Simulation summary

Calculations on trigonal zinc silicon nitride (ZnSiN<sub>2</sub>) (No. 156) with PBE+D3(BJ) yield an elastic constant C13 of 84.01 GPa, an elastic constant C33 of 398.8 GPa, an elastic constant C44 of 69.22 GPa, a Poisson's ratio (Hill average) of 0.277, a longitudinal speed of sound in a polycrystal of 7.891 km/s and a transverse speed of sound in a polycrystal of 4.381 km/s.

Calculations on wurtzite mercury(II) sulfide (No. 186) with GGA-PBEsol yield a shear modulus (Hill average) of 15.68 GPa, a Young's modulus (Hill average) of 43.25 GPa, an elastic constant C11 of 82.42 GPa, an elastic constant C12 of 52.67 GPa, an elastic constant C13 of 43.63 GPa and an elastic constant C33 of 92.52 GPa.

With GGA-PBEsol, we obtain for delta-AuSn (No. 194) (under 2 GPa pressure) a resistivity from phonons at 300 K (in the basal plane) of 9.642 μΩ cm, a resistivity from phonons at 300 K (along c) of 13.33 μΩ cm, an electron-phonon coupling constant λ of 0.477 and an electrons' mean free path at 300 K of 10.71 nm. In the lab, AuSn (P63/mmc) at ambient pressure shows a resistivity of 8 μΩ cm (298 K).

Calculations on hexagonal close-packed yttrium (under 4 GPa pressure) with GGA-PBEsol yield a lattice constant a of 3.482 Å, a lattice constant c of 5.461 Å, a density of 5.148 g/cm³, a mean distance to the nearest neighbour of 3.391 Å, a shortest distance from Y to its first shell of neighbours of 3.391 Å and a longest distance from Y to its first shell of neighbours of 3.482 Å. Experimentally, Y (P63/mmc) at ambient pressure has a = 3.647, c = 5.731 Å. Experimentally, Y (hexagonal, P63/mmc) at ambient pressure has a density of 4.5 g/cm³.

Calculations on hexagonal Li<sub>2</sub>CuAs (No. 194) with optB88-vdW yield a volume of 15.3 Å³ per atom.

Calculations on PbAl2C2 (P-3m1) with r²SCAN yield a density of 6.618 g/cm³, a mean distance to the nearest neighbour of 2.213 Å, a lattice constant a of 3.455 Å, a lattice constant c of 6.921 Å and a mean distance from the Pb site to its 12 nearest neighbours of 3.104 Å.

With GGA-PBEsol, we obtain for rhombohedral sodium hydrogen fluoride (NaHF<sub>2</sub>) (No. 166) (remark: without LO-TO splitting) a highest zone-center phonon frequency of 1710 cm⁻¹. In experiments on it, the highest zone-centre phonon is 1500 cm⁻¹ (A2u, HF2 asymmetric stretch, broad band, vibrational and neutron spectroscopy).

Calculations on trigonal Ga<sub>2</sub>YN<sub>3</sub> (No. 156) with GGA-PBEsol yield a formation energy of -0.76 eV per atom.

Calculations on cubic zinc monoxide (ZnO) (No. 216) (under 8 GPa pressure) with HSE06@PBE yield a theoretical band gap of 2.57 eV. When ZnO (zinc blende, F-43m) at ambient pressure is measured, the band gap is 3.27 eV.

With MEAM (force field), we obtain for fluorite-type platinum dialuminide (No. 225) ((110)-plane biaxial strain: +3%) (remark: without LO-TO splitting) a highest zone-center phonon frequency of 504 cm⁻¹.

Calculations on β-Sn (I41/amd) (+1.5% biaxial strain in the (001) plane) with GGA-PBEsol yield a strain normal to the (001) plane of -0.993 %.

Calculations on monoclinic ordered W<sub>0.25</sub>Mo<sub>0.75</sub> (No. 10) with r²SCAN yield a Poisson's ratio (Hill average) of 0.294, a longitudinal speed of sound in a polycrystal of 6.106 km/s, a transverse speed of sound in a polycrystal of 3.300 km/s and an elastic Debye temperature of 437.8 K.